Compound; Symmetry; Case; experimental value; Functional; Remark; Result
tetragonal ordered PbS₀.₅Se₀.₅; P4/mmm; uniaxial strain ε = +1% along [001]; -; PBEsol; -; atomic volume 27 Å^3/atom
trigonal GaAlAsSb; P3m1; under biaxial strain of -1.5% in the (0001) plane; -; PBE; -; ε_⊥ (normal to the (0001) plane) 0.625 %
monoclinic ordered W₀.₅Mo₀.₅S₃; P2₁; -; -; PBEsol; -; "volumetric mass density 4.008 g/cm3; average nearest-neighbour interatomic distance 2.177 Å; unit-cell edge length a 5.885 Å; cell parameter along the b axis 8.154 Å; c lattice constant 8.154 Å; conventional-cell β 90.17 deg"
trigonal Cd₂HgS₂Se; P3m1; -; -; Stillinger-Weber (force field); -; atomic volume 26 Å^3/atom
Zr3Sn3N8; R-3m; -; -; LDA; doubtful: it includes the strain energy of another functional's geometry; formation energy per atom -0.9 eV per atom
tetragonal Sc₂Ga₂AlN₅; I4mm; -; -; MACE-MPA-0 (machine-learned potential); -; formation energy per atom -1.0 eV per atom
YPO4; I41/amd; on the lattice of YAsO4; unstrained YPO4 (I41/amd): optical gap 8.55 eV (powder, 7 K, exciton peak in VUV luminescence excitation spectrum); PBEsol; -; computed band gap 5.0 eV
orthorhombic HfSiO₄ (hafnium silicate); Ima2; uniaxial strain ε = -1% along [100]; -; PBE; -; computed minimum direct band gap 4.430 eV
Tl2Ga2P2SbAs; Pmm2; -; -; PBE; -; atomic volume 28 Å^3/atom
rutile zinc fluoride; P4₂/mnm; applied [001]–[100] shear of +1.5%; unstrained ZnF2 (P42/mnm): band gap 7.0 eV; PBEsol0; -; computed band gap 6.6 eV
orthorhombic PbSrTi₂O₆; Pmm2; -; -; PBE; -; "isotropic shear modulus μ (Hill approximation) 39.62 GPa; Hill Young's modulus E_H 97.15 GPa; Poisson's ratio ν_H in the Hill approximation 0.226; longitudinal sound speed in the polycrystalline material 4.389 km/s; v_t (polycrystal) 2.611 km/s"
rock salt niobium carbide; -; -; volume 11.16 Å³/atom (diffraction); r2SCAN; -; atomic volume 11 Å^3/atom
kesterite CZTSe; -; uniaxial strain ε = -1.5% along [001]; -; PBE; -; "E_strained − E_unstrained 0.714 meV atom⁻¹; uniaxial stress (tension positive) -0.603 GPa"
tetragonal TaNbO₅; I4mm; -; -; PBEsol; -; "unit-cell edge length a 5.239 Å; c lattice constant 9.595 Å; volumetric mass density 4.462 g/cm3; average nearest-neighbour interatomic distance 1.904 Å"
tetragonal RhCuAl₄; P4/mmm; under an applied pressure of 6 GPa; -; PBE; -; computed band gap 0.0 eV
trigonal CdHgZnTe₃; P3m1; -; -; Stillinger-Weber (force field); -; lowest zone-center optical phonon frequency (negative if imaginary) 38.75 1/cm